Relaxed structures from a DFT study of As on O's site in SnO2 (P42/mnm)

They can include metastable forms and reference structures, such as a clean host or a free molecule. Learned potentials proposed many of the starting structures, and made any amorphous part.

A periodic cell (AsO47Sn24, charge +7), relaxed in r2SCAN with forces of up to 0.25 eV/Å left:
72
Lattice="9.5187 0 0 0 9.5187 0 0 0 9.6027" pbc="T T T"
O 1.105 1.558 0.148
O 8.309 3.049 0.136
Sn 0.21 9.072 0.05
As 9.507 2.334 1.44
O 8.541 0.819 1.485
O 0.968 3.838 1.452
O 8.531 5.657 1.542
O 3.959 0.918 1.569
Sn 6.713 2.235 1.586
Sn 2.787 2.488 1.592
O 5.577 3.834 1.554
O 3.721 5.53 1.585
Sn 2.442 7.07 1.598
Sn 7.071 7.145 1.571
O 5.744 8.684 1.57
O 1.062 8.586 1.728
O 8.344 3.051 2.717
O 1.165 1.669 2.752
Sn 4.793 4.796 3.224
Sn 9.442 4.903 3.202
O 1.432 6.204 3.164
O 6.162 6.262 3.167
O 3.386 7.927 3.174
O 8.071 7.978 3.17
Sn 4.726 9.42 3.22
Sn 9.477 9.382 3.205
O 6.171 1.419 3.283
O 3.349 3.304 3.281
O 3.666 0.889 4.729
O 8.628 0.912 4.723
O 0.83 3.811 4.705
O 1.076 8.643 4.684
Sn 2.337 2.445 4.824
O 5.829 3.838 4.771
O 3.805 5.594 4.796
O 8.438 5.589 4.796
Sn 2.412 7.066 4.769
Sn 7.074 7.164 4.796
O 5.691 8.673 4.829
Sn 7.108 2.254 4.875
Sn 0.11 9.427 6.226
O 3.268 8.043 6.348
Sn 4.639 0.027 6.384
O 1.297 1.55 6.401
O 3.331 3.271 6.386
Sn 9.49 4.732 6.359
Sn 4.768 4.75 6.365
O 1.338 6.274 6.356
O 6.143 6.261 6.356
O 8.093 8.124 6.395
O 6.175 1.426 6.473
O 8.184 3.079 6.468
O 3.761 5.63 7.949
O 8.41 5.594 7.912
Sn 2.408 7.112 7.918
Sn 7.055 7.157 7.93
O 5.627 8.601 7.934
O 0.99 8.767 7.899
O 3.676 0.884 8.032
Sn 2.331 2.428 7.954
Sn 7.008 2.495 7.985
O 0.931 3.925 8.015
O 5.725 3.967 8.022
O 6.23 1.391 9.463
O 3.344 3.285 9.495
Sn 9.471 4.968 9.481
O 1.264 6.496 9.549
O 8.048 8.059 9.528
Sn 4.725 9.413 9.535
Sn 4.716 4.868 9.555
O 6.152 6.289 9.579
O 3.257 8.022 9.579

A periodic cell (AsO47Sn24, charge +6, atomic moments summing to 0.7 μB), relaxed in r2SCAN with forces of up to 0.19 eV/Å left:
72
Lattice="9.5187 0 0 0 9.5187 0 0 0 9.6027" pbc="T T T"
O 1.12 1.615 0.208
O 8.32 3.065 0.23
O 8.525 0.863 1.543
As 9.505 2.362 1.516
O 0.974 3.848 1.513
O 3.934 0.902 1.564
Sn 6.706 2.255 1.572
Sn 2.784 2.482 1.585
O 5.568 3.84 1.56
O 3.742 5.568 1.568
O 8.542 5.664 1.551
Sn 2.418 7.092 1.577
Sn 7.074 7.137 1.569
O 0.984 8.578 1.629
O 5.728 8.661 1.568
O 1.164 1.659 2.789
O 8.33 3.074 2.793
Sn 4.769 4.82 3.212
Sn 9.454 4.931 3.214
O 1.429 6.24 3.167
O 6.168 6.257 3.163
O 3.336 7.968 3.165
O 8.064 7.981 3.168
Sn 9.516 9.337 3.216
Sn 4.721 9.42 3.211
O 6.15 1.423 3.257
O 3.344 3.308 3.267
O 3.661 0.888 4.718
O 8.618 0.906 4.701
O 0.852 3.833 4.704
O 5.816 3.846 4.731
Sn 7.123 2.287 4.817
Sn 2.344 2.449 4.818
O 3.814 5.61 4.806
O 8.452 5.614 4.799
Sn 2.41 7.085 4.783
Sn 7.069 7.162 4.791
O 1.039 8.637 4.756
O 5.665 8.644 4.814
Sn 0.042 9.476 6.291
Sn 4.641 0.029 6.373
O 6.158 1.433 6.394
O 1.321 1.558 6.396
O 8.156 3.144 6.392
O 3.341 3.275 6.378
Sn 4.806 4.72 6.365
Sn 9.492 4.744 6.362
O 1.374 6.236 6.361
O 6.161 6.238 6.356
O 3.287 8.037 6.36
O 8.066 8.1 6.387
Sn 2.349 2.44 7.948
Sn 7.079 2.376 7.946
O 3.802 5.623 7.935
O 8.439 5.611 7.921
Sn 2.414 7.092 7.927
Sn 7.056 7.146 7.934
O 5.637 8.61 7.926
O 1.007 8.698 7.909
O 3.682 0.891 8.029
O 0.899 3.882 8.016
O 5.767 3.879 8.02
O 6.205 1.38 9.48
O 3.337 3.3 9.498
Sn 4.742 4.843 9.539
Sn 9.467 4.951 9.493
O 8.038 8.04 9.538
Sn 4.722 9.407 9.532
O 6.168 6.265 9.574
O 1.353 6.364 9.55
O 3.277 8.01 9.57
Sn 0.108 9.218 9.582

A periodic cell (AsO47Sn24, charge +2, atomic moments summing to 0.8 μB), relaxed in r2SCAN with forces of up to 0.26 eV/Å left:
72
Lattice="9.5187 0 0 0 9.5187 0 0 0 9.6027" pbc="T T T"
Sn 4.792 4.729 0.001
O 6.106 6.257 0.006
O 1.388 6.426 0.014
O 8.002 7.841 0.005
O 3.369 8.028 0.003
Sn 9.471 9.067 0.097
O 3.768 0.911 1.575
O 5.805 3.851 1.581
O 1.03 3.992 1.569
O 3.817 5.578 1.602
O 8.492 5.596 1.578
Sn 2.471 7.113 1.633
Sn 7.044 7.094 1.646
O 5.708 8.661 1.6
O 8.408 0.701 1.682
Sn 7.122 2.269 1.666
Sn 2.469 2.495 1.675
O 1.021 8.577 1.708
Sn 4.742 0.004 3.214
O 1.399 1.528 3.164
O 8.146 3.221 3.169
O 3.395 3.284 3.249
Sn 4.812 4.747 3.219
Sn 9.509 4.78 3.199
O 1.446 6.232 3.196
O 6.158 6.255 3.242
O 3.378 8.011 3.214
O 8.117 7.973 3.19
Sn 9.512 9.512 3.237
O 6.124 1.509 3.253
O 3.761 0.882 4.792
O 8.563 0.875 4.827
Sn 2.346 2.372 4.777
Sn 7.178 2.383 4.803
O 0.951 3.882 4.791
O 5.788 3.884 4.805
O 3.823 5.647 4.794
O 8.537 5.652 4.791
Sn 2.397 7.122 4.797
Sn 7.16 7.185 4.811
O 0.987 8.634 4.804
O 5.725 8.646 4.804
O 3.409 3.292 6.303
Sn 4.734 0.012 6.386
O 1.429 1.523 6.38
O 6.155 1.49 6.365
O 8.136 3.255 6.421
Sn 4.8 4.774 6.375
Sn 9.509 4.807 6.379
O 1.409 6.3 6.393
O 6.163 6.266 6.369
O 3.365 8.023 6.396
O 8.108 8.021 6.446
Sn 0.038 9.502 6.4
Sn 7.106 2.328 7.934
Sn 2.478 2.535 7.877
O 3.779 0.928 8.012
O 8.559 0.874 7.98
O 5.786 3.877 8.009
O 1.081 4.117 7.966
O 3.807 5.596 8.001
O 8.471 5.605 8.009
Sn 2.443 7.131 7.98
Sn 7.042 7.099 7.973
O 0.998 8.621 8.005
O 5.72 8.67 8
As 0.545 1.888 9.424
Sn 4.758 0.021 9.595
O 6.219 1.535 9.591
O 8.556 2.984 9.579
O 3.381 3.237 9.594
Sn 0.054 4.942 9.583

A periodic cell (AsO95Sn48, charge +7), relaxed in r2SCAN with forces of up to 0.13 eV/Å left:
144
Lattice="-9.5187 -9.5187 0 9.5187 -9.5187 0 0 -9.5187 9.6027" pbc="T T T"
Sn -4.786 -14.186 0.003
O -3.298 -12.791 0.001
O 6.22 -12.772 0.012
O 3.357 -11.01 0.006
O -6.281 -10.943 0.013
O -3.342 -8.059 0.014
O 1.501 -8.05 0.027
O -1.463 -6.2 0.034
O 3.375 -6.191 0.008
Sn -0.022 -4.735 0.014
O 1.298 -3.075 0.006
Sn 0.234 -0.446 0.109
O 1.088 -17.514 0.173
O -1.169 -15.988 0.171
As 0.013 -16.725 1.483
O 1.024 -15.244 1.483
O -0.975 -18.21 1.56
Sn -2.802 -16.775 1.605
Sn 2.845 -16.549 1.631
O -3.793 -15.107 1.585
O -5.682 -13.373 1.62
O -0.906 -13.399 1.576
O 3.808 -13.438 1.603
Sn -2.365 -11.874 1.591
Sn 2.422 -11.901 1.587
Sn 7.122 -11.893 1.613
O 0.974 -10.456 1.571
O -3.821 -10.447 1.595
O 5.771 -10.346 1.598
O -5.702 -8.705 1.615
O -0.933 -8.62 1.563
O 4.02 -8.473 1.589
Sn -2.377 -7.161 1.604
Sn 2.415 -7.088 1.598
O -3.935 -5.771 1.603
O 0.98 -5.598 1.589
O -0.935 -3.794 1.608
Sn -7.074 -11.95 1.656
O -8.487 -10.46 1.801
O -1.126 -15.971 2.747
O 1.181 -17.383 2.783
Sn 0.031 -9.51 3.113
O -1.461 -20.5 3.216
O -6.144 -15.731 3.199
Sn 4.844 -14.251 3.223
Sn -4.742 -14.242 3.235
Sn -0.006 -14.144 3.238
O 1.505 -12.857 3.169
O -8.068 -12.803 3.242
O -3.28 -12.809 3.19
O 6.21 -12.778 3.207
O -6.144 -11.022 3.235
O -1.395 -11.013 3.192
O 3.356 -11.027 3.176
Sn -4.708 -9.567 3.227
Sn 4.733 -9.558 3.226
O -3.318 -8.062 3.209
O 1.492 -8.054 3.162
O -1.45 -6.221 3.19
Sn -0.003 -4.748 3.192
Sn 0 -19.166 3.338
O -3.282 -17.608 3.308
O 3.336 -15.703 3.319
O 1.009 -10.478 4.662
Sn -2.384 -21.414 4.833
O -3.825 -19.936 4.824
O -0.868 -18.073 4.807
O 3.769 -18.109 4.766
O -3.703 -15.191 4.764
O 0.891 -15.217 4.755
O 5.747 -15.192 4.845
O -5.652 -13.386 4.833
O -0.982 -13.4 4.816
O 3.849 -13.378 4.794
O 8.559 -13.39 4.811
Sn -7.095 -11.923 4.827
Sn -2.378 -11.865 4.792
Sn 2.432 -11.936 4.782
O -3.794 -10.395 4.836
O -0.889 -8.625 4.751
O 3.802 -8.612 4.805
Sn -2.343 -7.164 4.779
Sn 2.389 -7.121 4.76
O 0.931 -5.688 4.783
O 1.039 -19.885 4.866
Sn -2.403 -16.741 4.926
Sn 2.419 -16.577 4.911
Sn 0.126 -9.619 6.197
Sn 0.039 -23.796 6.366
O 1.456 -22.327 6.416
O -1.414 -20.482 6.4
O 3.348 -20.505 6.399
Sn -4.804 -19.032 6.415
Sn 4.741 -19.024 6.403
O 6.276 -17.611 6.42
O 1.446 -17.509 6.426
O -6.177 -15.757 6.364
O -1.418 -15.78 6.421
Sn -4.706 -14.293 6.403
Sn -0.004 -14.289 6.429
Sn 4.775 -14.227 6.397
O -3.283 -12.799 6.375
O 1.41 -12.78 6.381
O 6.196 -12.779 6.418
O 3.267 -10.967 6.396
O -1.413 -10.911 6.424
O 1.363 -8.022 6.41
Sn 0.038 -19.021 6.461
O -3.346 -17.588 6.481
O 8.198 -15.883 6.467
O 3.357 -15.699 6.462
O -1.026 -22.954 7.944
Sn -7.131 -16.614 7.929
Sn 7.024 -16.528 7.945
O 0.947 -10.295 7.926
O 0.932 -24.707 8.024
O 3.854 -22.893 7.991
Sn -2.383 -21.372 7.995
Sn 2.435 -21.407 7.983
O -3.863 -19.959 7.989
O 5.708 -19.95 7.989
O 0.995 -19.942 8.012
O -0.913 -18.117 8.028
O 3.862 -18.085 8.005
O -3.79 -15.18 8.006
O 0.971 -15.13 8.032
O 5.729 -15.082 8.044
O -0.942 -13.342 8.001
O 3.814 -13.342 8.001
Sn -2.399 -11.911 7.975
Sn 2.396 -11.916 7.981
O -5.808 -18.154 8.052
Sn -2.364 -16.663 8.059
Sn 2.396 -16.623 8.051
Sn 0.012 -23.612 9.506
O 6.314 -17.633 9.465
O -6.189 -15.752 9.518
O 1.503 -22.32 9.587
O -1.384 -20.547 9.589
O 8.049 -20.434 9.573
Sn -4.733 -19.078 9.59
Sn 4.745 -19.081 9.575
Sn 0.046 -19.041 9.596
Sn -4.709 -14.238 9.584

A periodic cell (AsO95Sn48, charge +6, atomic moments summing to 0.7 μB), relaxed in r2SCAN:
144
Lattice="-9.5187 -9.5187 0 9.5187 -9.5187 0 0 -9.5187 9.6027" pbc="T T T"
O 6.21 -12.785 0.007
O -6.253 -10.968 0.002
O 3.344 -11.015 0
O -3.343 -8.07 0.002
O 1.496 -8.065 0.024
O -1.47 -6.206 0.023
O 3.365 -6.204 0.003
Sn -0.012 -4.75 0.012
Sn 0.111 -0.278 0.025
O 1.132 -17.423 0.261
O -1.153 -15.954 0.28
O -0.99 -18.16 1.6
Sn -2.8 -16.761 1.605
As 0.01 -16.673 1.574
Sn 2.827 -16.559 1.616
O 1.026 -15.2 1.565
O -3.805 -15.104 1.591
O -5.677 -13.361 1.604
O -0.907 -13.378 1.592
O 3.8 -13.432 1.601
Sn -7.106 -11.944 1.621
Sn -2.373 -11.876 1.593
Sn 2.42 -11.893 1.593
Sn 7.118 -11.909 1.609
O -3.828 -10.454 1.594
O 0.961 -10.461 1.581
O 5.753 -10.371 1.602
O -5.699 -8.705 1.603
O -0.935 -8.623 1.576
O 3.989 -8.502 1.594
Sn -2.387 -7.167 1.595
Sn 2.411 -7.106 1.598
O -3.943 -5.768 1.598
O 0.963 -5.636 1.593
O -0.934 -3.807 1.599
O -8.559 -10.458 1.682
O 1.18 -17.387 2.841
O -1.147 -15.94 2.844
Sn 0.028 -9.519 3.141
O -1.473 -20.509 3.209
O -6.155 -15.731 3.198
Sn -4.76 -14.236 3.223
Sn 4.821 -14.247 3.223
O -8.084 -12.794 3.222
O -3.283 -12.814 3.192
O 1.502 -12.824 3.189
O 6.207 -12.79 3.205
O -6.193 -11.004 3.21
O -1.404 -11.015 3.199
O 3.343 -11.018 3.188
Sn -4.727 -9.575 3.218
Sn 4.732 -9.56 3.225
O -3.332 -8.075 3.195
O 1.49 -8.068 3.167
O -1.464 -6.216 3.172
Sn -0.008 -4.755 3.186
Sn 0.014 -19.204 3.307
O -3.296 -17.605 3.302
O 3.329 -15.714 3.306
Sn -0.008 -14.106 3.264
O 0.985 -10.461 4.722
Sn -2.392 -21.421 4.83
O -3.83 -19.946 4.822
O -0.872 -18.104 4.785
O 3.746 -18.121 4.751
O -3.71 -15.191 4.751
O 0.896 -15.2 4.764
O 5.73 -15.203 4.817
O -5.655 -13.379 4.825
O -0.988 -13.39 4.841
O 3.849 -13.378 4.812
O 8.567 -13.376 4.796
Sn -7.105 -11.933 4.814
Sn -2.387 -11.866 4.797
Sn 2.428 -11.918 4.805
O -3.829 -10.424 4.823
O -0.901 -8.613 4.756
O 3.801 -8.611 4.806
Sn -2.357 -7.159 4.757
Sn 2.381 -7.127 4.759
O 0.933 -5.683 4.777
O 1.029 -19.906 4.856
Sn -2.383 -16.735 4.902
Sn 2.401 -16.583 4.897
Sn 0.076 -9.576 6.26
Sn 0.02 -23.798 6.36
O 1.453 -22.342 6.409
O -1.422 -20.487 6.395
O 3.333 -20.509 6.389
Sn -4.801 -19.026 6.412
Sn 0.026 -19.028 6.449
Sn 4.727 -19.026 6.393
O 6.241 -17.616 6.367
O 1.438 -17.525 6.414
O -1.415 -15.783 6.412
O 8.153 -15.829 6.406
O -6.179 -15.746 6.354
Sn -4.705 -14.3 6.393
Sn 0.001 -14.291 6.437
Sn 4.804 -14.276 6.404
O -3.295 -12.809 6.377
O 1.428 -12.804 6.389
O 6.209 -12.805 6.417
O 3.289 -10.973 6.409
O -1.435 -10.925 6.423
O 1.376 -8.008 6.416
O -3.337 -17.588 6.46
O 3.351 -15.719 6.455
Sn 7.101 -16.651 7.923
Sn -7.126 -16.591 7.925
O 0.974 -10.338 7.941
O 0.906 -24.713 8.031
O -1.009 -22.936 7.95
O 3.848 -22.895 7.982
Sn -2.384 -21.381 7.991
Sn 2.421 -21.413 7.977
O -3.856 -19.958 7.981
O 0.975 -19.952 8.01
O 5.697 -19.952 7.982
O -0.917 -18.122 8.023
O 3.846 -18.104 8.001
Sn -2.368 -16.67 8.043
Sn 2.392 -16.643 8.042
O -3.799 -15.192 8.001
O 0.952 -15.171 8.027
O 5.772 -15.164 8.048
O 3.847 -13.362 7.983
O -0.942 -13.349 8.006
Sn -2.407 -11.916 7.976
Sn 2.405 -11.935 7.989
O -5.801 -18.139 8.053
Sn 0 -23.611 9.523
O 6.277 -17.641 9.499
O -6.196 -15.73 9.517
Sn -4.775 -23.733 9.589
O -3.288 -22.328 9.599
O 1.501 -22.324 9.592
O -1.4 -20.541 9.589
O 8.031 -20.465 9.581
Sn -4.736 -19.09 9.583
Sn 4.738 -19.087 9.578
Sn 0.034 -19.042 9.601
Sn -4.715 -14.239 9.579
O 1.377 -12.713 9.595

A periodic cell (AsO47Sn24, charge +7), relaxed in HSE06 with forces of up to 0.18 eV/Å left:
72
Lattice="9.5187 0 0 0 9.5187 0 0 0 9.6027" pbc="T T T"
O 1.059 1.548 0.123
O 8.298 3.046 0.136
Sn 0.178 9.119 0.052
As 9.5 2.338 1.421
O 0.968 3.816 1.428
O 8.529 0.835 1.485
O 8.565 5.665 1.544
O 3.943 0.905 1.576
Sn 6.724 2.269 1.589
Sn 2.778 2.469 1.603
O 5.57 3.84 1.56
O 3.773 5.585 1.593
Sn 2.442 7.082 1.595
Sn 7.072 7.133 1.57
O 5.712 8.651 1.569
O 0.999 8.543 1.703
O 1.146 1.656 2.694
O 8.365 3.056 2.688
Sn 4.796 4.803 3.226
Sn 9.463 4.897 3.197
O 1.463 6.178 3.162
O 6.194 6.242 3.174
O 3.348 7.962 3.179
O 8.039 8.007 3.167
Sn 4.732 9.415 3.221
Sn 9.466 9.383 3.192
O 6.184 1.424 3.272
O 3.333 3.312 3.272
O 3.696 0.909 4.738
O 8.635 0.918 4.727
O 0.837 3.796 4.709
O 1.04 8.62 4.671
O 5.807 3.823 4.775
O 3.831 5.615 4.796
O 8.474 5.601 4.787
Sn 2.409 7.063 4.768
Sn 7.084 7.164 4.794
O 5.671 8.655 4.83
Sn 7.08 2.235 4.896
Sn 2.382 2.473 4.853
Sn 0.124 9.42 6.22
Sn 4.634 0.006 6.391
O 1.341 1.529 6.397
O 3.331 3.305 6.408
Sn 9.492 4.732 6.356
Sn 4.781 4.778 6.368
O 1.369 6.249 6.354
O 6.182 6.256 6.36
O 3.236 8.055 6.355
O 8.081 8.14 6.388
O 6.173 1.406 6.485
O 8.14 3.096 6.471
O 8.455 5.622 7.911
Sn 2.396 7.107 7.926
Sn 7.071 7.162 7.936
O 5.625 8.597 7.944
O 0.935 8.734 7.911
O 3.694 0.898 8.034
Sn 2.346 2.437 7.959
Sn 6.97 2.499 7.986
O 0.908 3.892 8.001
O 5.698 3.961 8.028
O 3.793 5.661 7.951
O 6.222 1.409 9.482
O 3.319 3.292 9.519
Sn 9.48 4.961 9.478
O 8.048 8.061 9.537
Sn 4.723 9.411 9.54
Sn 4.711 4.881 9.563
O 6.187 6.267 9.574
O 1.342 6.403 9.552
O 3.233 8.045 9.574

A periodic cell (AsO47Sn24, charge +6, net moment 1 μB), relaxed in HSE06 with forces of up to 0.27 eV/Å left:
72
Lattice="9.5187 0 0 0 9.5187 0 0 0 9.6027" pbc="T T T"
O 1.103 1.605 0.214
O 8.324 3.061 0.234
O 8.529 0.867 1.539
As 9.503 2.362 1.514
O 0.969 3.838 1.513
O 3.924 0.897 1.563
Sn 6.723 2.276 1.569
Sn 2.762 2.457 1.581
O 5.569 3.839 1.551
O 3.766 5.583 1.575
O 8.561 5.671 1.553
Sn 2.428 7.091 1.581
Sn 7.069 7.134 1.567
O 0.964 8.558 1.634
O 5.71 8.65 1.565
O 1.151 1.65 2.776
O 8.339 3.073 2.782
O 6.163 1.432 3.242
O 3.333 3.298 3.249
Sn 4.775 4.809 3.207
Sn 9.465 4.926 3.211
O 1.441 6.232 3.168
O 6.178 6.247 3.167
O 3.328 7.977 3.17
O 8.05 7.988 3.167
Sn 9.5 9.337 3.212
Sn 4.724 9.423 3.207
O 3.674 0.893 4.722
O 8.622 0.895 4.712
O 0.858 3.835 4.712
O 5.805 3.838 4.74
O 1.025 8.622 4.739
Sn 7.116 2.27 4.826
Sn 2.358 2.459 4.822
O 3.829 5.614 4.793
O 8.476 5.619 4.794
Sn 2.413 7.077 4.781
Sn 7.074 7.16 4.792
O 5.655 8.639 4.809
Sn 0.066 9.461 6.276
Sn 4.637 0.019 6.371
O 6.154 1.429 6.399
O 1.34 1.549 6.391
O 8.131 3.143 6.402
O 3.336 3.29 6.38
Sn 4.803 4.74 6.36
Sn 9.493 4.739 6.363
O 1.389 6.231 6.362
O 6.177 6.243 6.362
O 3.272 8.034 6.363
O 8.064 8.109 6.385
Sn 2.352 2.447 7.942
Sn 7.035 2.402 7.938
O 3.81 5.637 7.937
O 8.466 5.624 7.931
Sn 2.405 7.096 7.933
Sn 7.067 7.156 7.937
O 5.638 8.617 7.93
O 0.968 8.698 7.926
O 3.689 0.896 8.022
O 0.891 3.875 8.011
O 5.745 3.899 8.015
O 6.203 1.406 9.485
O 3.321 3.296 9.509
Sn 4.732 4.852 9.54
Sn 9.477 4.943 9.499
O 8.041 8.046 9.546
Sn 4.723 9.416 9.53
O 1.384 6.335 9.558
O 6.179 6.262 9.569
O 3.271 8.016 9.57
Sn 0.107 9.218 9.602

A periodic cell (AsO47Sn24, charge +7), relaxed in DD-RSH-CAM with forces of up to 0.22 eV/Å left:
72
Lattice="9.5187 0 0 0 9.5187 0 0 0 9.6027" pbc="T T T"
O 1.047 1.544 0.127
O 8.303 3.035 0.138
Sn 0.17 9.117 0.059
As 9.498 2.333 1.407
O 0.959 3.801 1.415
O 8.538 0.839 1.483
O 8.584 5.664 1.544
O 3.946 0.904 1.579
Sn 6.735 2.29 1.592
Sn 2.769 2.456 1.604
O 5.561 3.841 1.566
O 3.79 5.607 1.594
Sn 2.444 7.091 1.597
Sn 7.072 7.125 1.571
O 5.699 8.636 1.569
O 0.979 8.529 1.702
O 1.133 1.654 2.666
O 8.381 3.055 2.662
Sn 4.791 4.805 3.227
Sn 9.482 4.893 3.193
O 1.479 6.173 3.16
O 6.205 6.229 3.176
O 3.334 7.979 3.182
O 8.024 8.012 3.165
Sn 4.737 9.416 3.221
Sn 9.453 9.383 3.187
O 6.197 1.43 3.266
O 3.322 3.312 3.265
O 3.717 0.919 4.744
O 8.63 0.912 4.734
O 0.843 3.796 4.715
O 1.02 8.609 4.662
O 5.785 3.814 4.778
O 3.84 5.627 4.795
O 8.495 5.606 4.78
Sn 2.408 7.066 4.765
Sn 7.087 7.16 4.792
O 5.664 8.648 4.829
Sn 7.06 2.224 4.91
Sn 2.403 2.483 4.863
Sn 0.132 9.411 6.213
O 1.366 1.517 6.391
O 3.329 3.321 6.414
Sn 9.492 4.736 6.355
Sn 4.779 4.795 6.369
O 1.384 6.244 6.354
O 6.196 6.253 6.362
O 3.225 8.059 6.357
O 8.082 8.133 6.383
Sn 4.636 9.511 6.395
O 6.165 1.402 6.493
O 8.104 3.112 6.472
O 8.476 5.631 7.916
Sn 2.396 7.109 7.928
Sn 7.077 7.16 7.939
O 0.912 8.727 7.916
O 3.706 0.903 8.034
Sn 2.356 2.442 7.955
Sn 6.939 2.51 7.985
O 0.902 3.882 7.992
O 5.674 3.965 8.029
O 3.803 5.675 7.956
O 5.626 8.596 7.952
O 6.212 1.432 9.493
O 3.306 3.292 9.528
Sn 9.495 4.958 9.478
O 8.049 8.051 9.543
Sn 4.723 9.414 9.544
Sn 4.707 4.885 9.568
O 6.197 6.258 9.574
O 1.366 6.386 9.552
O 3.226 8.055 9.574

A periodic cell (AsO47Sn24, charge +6, net moment 1 μB), relaxed in DD-RSH-CAM with forces of up to 0.28 eV/Å left:
72
Lattice="9.5187 0 0 0 9.5187 0 0 0 9.6027" pbc="T T T"
Sn 0.095 9.223 0.009
O 1.094 1.605 0.228
O 8.337 3.06 0.252
O 8.535 0.869 1.54
As 9.497 2.353 1.508
O 0.959 3.817 1.505
O 3.929 0.889 1.566
Sn 6.744 2.3 1.569
Sn 2.753 2.438 1.581
O 5.563 3.847 1.554
O 3.792 5.614 1.577
O 8.587 5.673 1.555
Sn 2.429 7.102 1.584
Sn 7.072 7.122 1.568
O 0.942 8.544 1.639
O 5.693 8.627 1.564
O 1.138 1.654 2.751
O 8.36 3.069 2.764
O 6.174 1.435 3.233
O 3.323 3.3 3.241
Sn 4.774 4.81 3.209
Sn 9.483 4.918 3.211
O 1.462 6.218 3.164
O 6.195 6.232 3.169
O 3.312 7.994 3.174
O 8.03 7.999 3.164
Sn 9.48 9.348 3.207
Sn 4.732 9.42 3.207
O 3.7 0.905 4.724
O 8.615 0.895 4.721
O 0.868 3.831 4.719
O 5.78 3.828 4.742
O 1 8.611 4.731
Sn 7.094 2.257 4.84
Sn 2.385 2.471 4.835
O 3.838 5.632 4.791
O 8.499 5.628 4.788
Sn 2.404 7.081 4.778
Sn 7.081 7.156 4.789
O 5.648 8.628 4.809
Sn 0.069 9.458 6.276
Sn 4.637 0.002 6.372
O 6.141 1.417 6.399
O 1.373 1.532 6.385
O 8.096 3.162 6.399
O 3.335 3.316 6.385
Sn 9.491 4.742 6.36
Sn 4.799 4.764 6.359
O 1.401 6.225 6.361
O 6.193 6.238 6.361
O 3.252 8.044 6.362
O 8.061 8.105 6.381
Sn 7.005 2.397 7.927
Sn 2.366 2.454 7.933
O 8.489 5.634 7.932
O 3.819 5.656 7.94
Sn 2.399 7.096 7.933
Sn 7.077 7.154 7.937
O 5.632 8.606 7.935
O 0.943 8.683 7.931
O 3.707 0.904 8.022
O 0.89 3.866 8.001
O 5.718 3.896 8.012
O 6.192 1.425 9.494
O 3.309 3.297 9.516
Sn 4.724 4.859 9.543
Sn 9.491 4.938 9.498
Sn 4.726 9.413 9.532
O 6.193 6.248 9.567
O 1.41 6.315 9.561
O 3.254 8.031 9.567
O 8.035 8.04 9.551
